First-principles data

HSE06@PBE predicts that InGa3O6 [Cm] (+2.25% uniaxial strain along [010], other dimensions held) has a calculated lowest direct band-gap energy E_dir of 3.085 eV. Experimentally, In0.5Ga1.5O3 (alloy, monoclinic beta-Ga2O3 type (dominant), C2/m) has a band gap of 4.55 eV (film).
SCAN gives CuPt-ordered InAlP₂ [#160] a calculated lowest direct band-gap energy E_dir of 1.871 eV. As measured, Al0.5In0.5P (alloy, F-43m) has a smallest direct gap of 2.61 eV (film, 6e+17 carriers per cm³, p-type cladding layer in laser structure, photoreflectance).
LDA (VWN) gives zinc-blende SnC a calculated lowest direct band-gap energy E_dir of 0.818 eV.
PBE0@PBE predicts that Rb4 S4 Sn1 [#215] (constrained to the Cs₄SnS₄ lattice) has a calculated lowest direct band-gap energy E_dir of 3.665 eV.
DFT-PBEsol gives cubic RbPbI₃ [#221] (constrained to the CsPbI₃ lattice) a calculated lowest direct band-gap energy E_dir of 1.344 eV.
GW (G0W0@PBE) gives In1 N3 Sc2 [#156] a calculated lowest direct band-gap energy E_dir of 2.567 eV.
DFT-PBEsol predicts that MgZn4S3Se2 [R3m] (-2.4% biaxial strain in the (0001) plane, other dimensions held) has a calculated lowest direct band-gap energy E_dir of 1.727 eV.
HSEsol gives Al2 As1 Ga1 N4 [#6] a calculated lowest direct band-gap energy E_dir of 1.953 eV.
HSE06@PBE gives Na4BrCl3 [Pm-3m] (+3% biaxial strain in the (001) plane) a calculated lowest direct band-gap energy E_dir of 5.941 eV.
GW (G0W0@PBEsol) gives S [P3121] (+2.25% biaxial strain in the (0001) plane) a calculated lowest direct band-gap energy E_dir of 3.520 eV.
LAK gives Hf2 O9 Pb3 Ti1 [#123] a calculated lowest direct band-gap energy E_dir of 2.291 eV.
DFT-HSE06 predicts that a two-dimensional crystal of Al1 N1 (strained +1.6% along both in-plane axes) has a calculated lowest direct band-gap energy E_dir of 4.712 eV.
DFT-HSE06 predicts that O6 Pb1 Sr1 Zr2 [#25] (biaxially strained by +1.6% in the (010) plane, cell otherwise fixed) has a calculated lowest direct band-gap energy E_dir of 4.850 eV.
DFT (LDA) predicts that cubic perovskite NaTaO₃ (+2% (001) biaxial strain) has a calculated lowest direct band-gap energy E_dir of 2.846 eV. When unstrained NaTaO3 (perovskite, Pnma) is measured, the band gap is 4.0 eV (powder, solid-state synthesis at 850 °C).
DFT-PBEsol predicts that Al2 In2 O1 S5 [#5] (ε_[100] = -2%, uniaxial) has a calculated lowest direct band-gap energy E_dir of 0.735 eV.
HSE06@PBE predicts that GaAlO3 [Cm] (+1.6% biaxial strain in the (001) plane) has a calculated lowest direct band-gap energy E_dir of 4.615 eV. Measurements on GaAlO3 (alloy, R-3c) find a band gap of 6.45 eV (film, XPS energy-loss onset).